Calculated properties

AlGa₂N₂P (No. 44) by PET-OMat-S (machine-learned potential) → average volume per atom 14.1 Å3/atom
B₄P₃N (No. 44) by r2SCAN+rVV10 → average volume per atom 14.7 Å3/atom
NaH₂N (No. 113) by rVV10 → average volume per atom 9.8 Å3/atom; vs expt.: NaH2N (Fddd): volume = 11.79 Å³/atom (diffraction)
Zn₅Se₃STe (No. 8) by PBEsol → average volume per atom 22.7 Å3/atom